According to HSE06@PBE, Ge2 S1 Se1 (P2_1/m, No. 11) (uniaxial strain ε = -1.6% along [100]) has a calculated band gap of 1.3 eV. In experiments on unstrained Ge2 S1 Se1 (alloy, Pnma), the band gap is 1.38 eV (polarised absorption and photoreflectance).
At the PW91 level, Ge1 Pt2 Si1 Ti2 (P-4m2, No. 115) (+0.75% (001) biaxial strain) shows a calculated band gap of 0.8 eV.
According to HSE06@PBE, m-lanthanum niobate (+1.5% (001) biaxial strain) has a calculated band gap of 5.7 eV. Experimentally, unstrained LaNbO4 (monoclinic fergusonite, C2/c) has a band gap of 4.35 eV (powder, UV-vis diffuse reflectance).
According to DFT-HSE06, a 2D form of boron nitride has a calculated band gap of 5.6 eV.
At the WC level, Al2 Cu1 Ru1 (Cmme, No. 67) shows a calculated band gap of 0.0 eV.
According to GW (G₀W₀@PBE), Al1 Ga1 N3 Y1 (P3m1, No. 156) (lattice parameters set to YScAlN3 values) has a calculated band gap of 1.8 eV.
According to PBE0@PBE, a sheet of HfZrS4 (+1.5% biaxial strain in its plane) has a calculated band gap of 3.1 eV.
At the WC level, As1 Ga1 In1 P1 (P3m1, No. 156) shows a calculated band gap of 0.0 eV.
At the PW91 level, Al5 Co2 Ru3 (P2/m, No. 10) (+1.5% strain along the [100] axis, no transverse cell relaxation) shows a calculated band gap of 0.0 eV.
At the SCAN level, O6 Ru1 Sn1 Sr2 (P4/mmm, No. 123) (P = 8 GPa) (remark: not the ground state) shows a calculated band gap of 0.0 eV.
At the vdW-DF level, Ga3 In1 S1 Se3 (P3m1, No. 156) (-0.8% (0001) biaxial strain) shows a calculated band gap of 1.0 eV.
At the HSEsol level, C3 Si2 Ti1 (I-4m2, No. 119) (-2% (001) biaxial strain) shows a calculated band gap of 1.5 eV.
At the DFT-r2SCAN level, CrTaO4 (Cmcm) shows a calculated band gap of 2.3 eV. When CrTaO4 (alloy, P42/mnm) is measured, the band gap is 2.82 eV (UV-vis diffuse reflectance).
At the HSE06@PBE level, Ga2SeS (P63mc) (+2% uniaxial strain along [1-100]) shows a calculated band gap of 1.8 eV.
At the HSE06@PBE level, Al3 As2 Sb1 (P3m1, No. 156) (shear strain of +2.25% between the [11-20] and [1-100] directions) shows a calculated band gap of 1.1 eV.
At the DFT-PBE level, Hf2 Mo5 N7 (C2/m, No. 12) shows a calculated band gap of 0.0 eV.
According to optB88-vdW, Ca1 Hf2 O6 Sr1 (P4/mmm, No. 123) (P = 10 GPa) has a calculated band gap of 3.9 eV.
At the DFT-PBE level, N4 Nb2 Ta1 Zr1 (P2/m, No. 10) (P = 2.5 GPa) shows a calculated band gap of 0.0 eV.
According to HSE06@PBE, Bi4 I1 N1 O4 (C2/m, No. 12) has a calculated band gap of 1.1 eV.
At the DFT (LDA) level, a 2D form of indium monoselenide (strained +3% along both in-plane axes) shows a calculated band gap of 0.8 eV.
According to DFT-PBEsol, InGa2Al2Sb5 (Imm2) (at 6 GPa) has a calculated band gap of 0.6 eV.
At the PBE+D3(BJ) level, Ga1 In3 Se4 (P3m1, No. 156) (uniaxial strain ε = -1% along [11-20]) shows a calculated band gap of 0.4 eV.
At the HSE06@PBE level, a sheet of Pb2SSe (-2% uniaxial strain in its plane, at right angles to a shortest lattice vector) shows a calculated band gap of 1.7 eV.
According to DFT-PBE, Cu1 Mn1 Rb1 S2 (I-4m2, No. 119) (-3% (001) biaxial strain) has a calculated band gap of 0.4 eV.
According to rev-vdW-DF2, Co3 Pt1 Ru1 Si10 (Cm, No. 8) (P = 12 GPa) has a calculated band gap of 0.0 eV.
At the PW91 level, PdNi4 (R-3m) (no spin) shows a calculated band gap of 0.0 eV.
According to AM05, ScNbO4 (P-4m2) (at 2 GPa) has a calculated band gap of 1.8 eV. Measurements on ScNbO4 (monoclinic wolframite-type, P2/c) at ambient pressure find a band gap of 4.8 eV (powder, UV-vis diffuse reflectance).
At the PBE0 level, Mg2ZrTiO6 (P4/mmm) shows a calculated band gap of 3.2 eV.
At the WC level, Pt5S7Se3 (P3m1) (-1.6% uniaxial strain along [1-100]) (remark: doubtful: the gap is so narrow that the bands may be crossed or inverted) shows a calculated band gap of 0.1 eV.
At the revPBE level, Hf2 Nb1 Se6 (Immm, No. 71) shows a calculated band gap of 0.0 eV.
According to HSE06@PBE, Ga1 In1 O3 (C2/m, No. 12) has a calculated band gap of 3.0 eV. Measurements on it find a band gap of 3.3 eV (β-Ga2O3 type, approximate).
According to rev-vdW-DF2, gallium nitride (P-6m2, No. 187) has a calculated band gap of 1.3 eV. Experimentally, GaN (wurtzite, P63mc) has a band gap of 3.4 eV (at Γ).